HISS run on orthorhombic ordered In0.75Al0.25As (Pmm2, #25) finished: calculated energy band gap = 1.35 eV
DFT-HSE06 run on orthorhombic Sr2TaNO3 (Cmcm, #63) finished: calculated energy band gap = 2.01 eV
DFT-HSE06 run on orthorhombic Ca2ZnNi2 (Immm, #71), +1.6% (100) biaxial strain finished: calculated energy band gap = 0.00 eV
DFT-r2SCAN run on rhombohedral CsKLuInCl6 (R3, #146), same cell size and shape as CsKScInCl6 finished: calculated energy band gap = 3.66 eV
DFT-r2SCAN run on orthorhombic ordered Ta0.5Nb0.5As0.25Sb0.75 (Pmm2, #25) finished: calculated energy band gap = 0.00 eV
DFT-PBEsol run on rhombohedral K3BiF6 (R3, #146) finished: calculated energy band gap = 4.92 eV
DFT (LDA) run on orthorhombic Sn2C3Si3 (Cmm2, #35) finished: calculated energy band gap = 0.00 eV
HISS+SOC run on monoclinic Al5N2PAs2 (Cm, #8) finished: calculated energy band gap = 1.67 eV
DFT-HSE06 run on AgAl2S3I (Cm) finished: calculated energy band gap = 2.89 eV
DD-RSH-CAM run on rhombohedral KZn2BO3Cl2 (R32, #155) finished: calculated energy band gap = 8.56 eV; vs measured: optical gap 6.39 eV (UV absorption)
DFT-r2SCAN run on tetragonal CdO (I4/m, #87) finished: calculated energy band gap = 0.62 eV; vs measured: CdO (phase not stated): optical gap 2.1 eV (table mostly from optical gaps)
DFT-HSE06 run on tetragonal Zn3SeTe2 (P-4m2, #115) finished: calculated energy band gap = 1.99 eV